- FeVO4 [P21]: r²SCAN+U volume 10 Å3/atom; vs lab value: FeVO4 (Cmcm): volume = 11.86 Å³/atom (diffraction)